DFT results

According to PBEsol, monoclinic WP2 ((100) in-plane biaxial strain of +3%) has a V/N of 15.0 Å^3/atom. When unstrained WP2 (C2/m) is measured, the volume is 14.60 Å³/atom (diffraction).
At the BEEF-vdW level, orthorhombic GeS shows a V/N of 23.3 Å^3/atom. As measured, it has a volume of 20.48 Å³/atom (diffraction).
At the BKS (force field) level, β-cristobalite SiO2 (I-42d) shows a V/N of 16.9 Å^3/atom. Measurements on SiO2 (P3121) find a volume of 12.58 Å³/atom (diffraction).
According to TM, CsAgAsCl6 (C2) has a V/N of 32.7 Å^3/atom.
At the r2SCAN level, ZrMgBaSe4 (P4/nbm) shows a V/N of 32.6 Å^3/atom.
At the HSE06 level, Ta2MgS6 (Imm2) shows a V/N of 21.6 Å^3/atom.
At the PBEsol level, Au3Li3H4F2 (Cm) shows a V/N of 11.1 Å^3/atom.
According to r2SCAN, CdCaSi (F-43m) has a V/N of 24.8 Å^3/atom.